Calculated properties

LDA run on tetragonal HgCr2O4 (mercury chromite) in I41/amd, tetragonal, (100) plane strained biaxially by -1% finished: maximum local spin moment = 2.953 μ_B [measured: HgCr2O4 (Fd-3m): ordered moment = 1.74 μB (for Cr, assuming a single magnetic phase, at a low temperature, by neutron diffraction, on a polycrystal)]
HSE06 run on Ca2RuAsO6 in C2/m finished: maximum local spin moment = 0.826 μ_B